{"compound": "monoclinic ordered GeS0.25Se0.75", "space_group": "Pm, monoclinic", "system": "with the lattice vectors of Sn4SSe3", "method": "GW (G₀W₀@PBE)", "calculated Eg [eV]": 1.49, "experiment": "GeS0.25Se0.75 (alloy, Pnma): band gap = 1.27 eV (nanostructure, diffuse reflectance)"}
{"compound": "tetragonal Sr2AlTaO6", "space_group": "P4/mmm, tetragonal", "system": "at a pressure of 2 GPa", "method": "HSE06@PBE", "calculated Eg [eV]": 2.94}
{"compound": "trigonal ordered Zr0.5Ti0.5SiO4", "space_group": "P321, trigonal", "system": "ordered P321 structure with 0% unlike-atom pairs", "method": "PBE0", "calculated Eg [eV]": 6.16}
{"compound": "β-NaFeO2-type ZnGeN2", "system": "biaxially strained by -1.5% in the (100) plane", "method": "PBE+U", "calculated Eg [eV]": 2.09, "experiment": "ZnGeN2 (Pna21): band gap = 3.4 eV (vapor-liquid-solid grown, photoluminescence)"}